Calculated properties

Calculations on Li$_2$MgIn (Fm$\bar{3}$m, #225) with DFT-PBEsol yield a computed energy gap of 0.0 eV. Calculations on LaAg$_3$Al$_2$ (P6/mmm, #191) with HSE12s+SOC yield a computed energy gap of 0.0 eV. Calculations on Rb$_2$Na$_2$MgZn$_3$As$_4$ (Fmm2, #42) (at 3 GPa) with hybrid DFT (HSE06) yield a computed energy gap of 1.1 eV. Calculations on SrLuAgSe$_3$ (Cmcm, #63) with DFT (LDA) yield a computed energy gap of 1.3 eV. Calculations on BeHgZnS$_3$ (Imm2, #44) (+1.5% biaxial strain in the (100) plane, other dimensions held) with hybrid DFT (HSE06) yield a computed energy gap of 2.2 eV. Calculations on ZnHgSeTe (P3m1) with hybrid DFT (HSE06) yield a computed energy gap of 0.2 eV. Calculations on MoRu$_3$ (Pmmn, #59) with DFT (r2SCAN) yield a computed energy gap of 0.0 eV. In experiments on unstrained Nb2O5 (amorphous), the band gap is 3.4 eV. With hybrid DFT (HSE06), we obtain for Nb$_2$O$_5$ (C2/m, #12) (+2% uniaxial strain along [001]) a computed energy gap of 4.0 eV. Calculations on Li$_2$PdH$_6$ (Fm$\bar{3}$m, #225) with hybrid DFT (HSE06) yield a computed energy gap of 3.0 eV. Experimentally, unstrained BeO (P63mc) has a band gap of 10.5 eV (300 K, average over anisotropy). Calculations on BeO (F-43m) (+2% biaxial strain in the (110) plane, other dimensions held) with DFT (LDA) yield a computed energy gap of 6.5 eV. Experimentally, RhAs2 (P21/c) has an optical gap of 1.15 eV (300 K, direct). With OFR2, we obtain for RhAs$_2$ (P2$_1$/c, #14) a computed energy gap of 0.4 eV. Calculations on In$_2$Ga$_2$NSb$_3$ (P3m1, #156) (+3.6% shear strain between [11-20] and [0001]) with MVS yield a computed energy gap of 0.0 eV. Calculations on Bi$_4$P$_2$Se$_3$S (Cm, #8) with evGW@r2SCAN (remark: doubtful: the step to a band edge, which was taken from another method's bands, may not hold here) yield a computed energy gap of 0.6 eV. With B1WC, we obtain for In$_2$SbGaAlAs$_5$ (Cm, #8) (+4.5% uniaxial strain along [001], other dimensions held) a computed energy gap of 0.8 eV. Experimentally, AgAlO2 (Pna21) has a band gap of 2.95 eV (powder). With HISS, we obtain for AgAlO$_2$ (I$\bar{4}$2d, #122) a computed energy gap of 3.2 eV. Calculations on GaAlSeS (P3m1, #156) with M06-SX yield a computed energy gap of 2.2 eV. With HSEsol, we obtain for Al$_2$BAs$_3$ (P3m1, #156) (+0.5% uniaxial strain along [0001]) a computed energy gap of 1.2 eV. With HSE06+D3(BJ), we obtain for TiPt$_2$S$_3$Se$_3$ (Cm, #8) a computed energy gap of 0.9 eV. Calculations on CoC$_2$N$_2$SeS (Cm, #8) with PBEsol+DMFT yield a computed energy gap of 2.5 eV. With DFT (r2SCAN), we obtain for Hf$_5$BN$_4$ (I4/m, #87) (at 3 GPa) a computed energy gap of 0.0 eV. With SOGGA11, we obtain for LiNi$_2$P$_2$ (Fmmm, #69) a computed energy gap of 0.0 eV. With DD-PBE0, we obtain for CaZn$_2$PCl$_3$ (Pm, #6) a computed energy gap of 3.6 eV. With vdW-DF3-opt2, we obtain for HfZrV2Sn2 (Cmcm) a computed energy gap of 0.0 eV. With hybrid DFT (HSE06), we obtain for ordered TiSi$_{0.5}$Sn$_{0.5}$ (I$\bar{4}$m2, #119) (on the lattice of Ti2AlSn) a computed energy gap of 0.0 eV. With r2SCAN+D3(BJ)-ATM, we obtain for In$_3$Ga$_3$Sb$_2$As$_4$ (Cm, #8) (remark: doubtful: so small a gap may close between the k-points) a computed energy gap of 0.1 eV. Calculations on CdZnTe2 (I-42d) with GW (G₀W₀@HSE06) yield a computed energy gap of 2.1 eV. With HISS, we obtain for Ti3AuN (Pm-3m) a computed energy gap of 0.0 eV. With hybrid DFT (HSE06), we obtain for In$_2$AlGaS$_4$ (I$\bar{4}$2m, #121) a computed energy gap of 0.5 eV. Experimentally, Ba (phase not stated) has a band gap of 0 eV (metallic, no gap). With OFR2, we obtain for hcp Ba (P63/mmc) (started as Cmcm) a computed energy gap of 0.0 eV. Calculations on Si$_3$GeTe$_4$I$_4$ (P1, #1) (-0.75% biaxial strain in the (010) plane) with sX-LDA yield a computed energy gap of 1.0 eV. With DFT-PBEsol, we obtain for NaCl-type BaTe (at 0.5 GPa) a computed energy gap of 1.4 eV. Calculations on MgPbSSe (P$\bar{6}$m2, #187) with hybrid DFT (HSE06) yield a computed energy gap of 1.2 eV.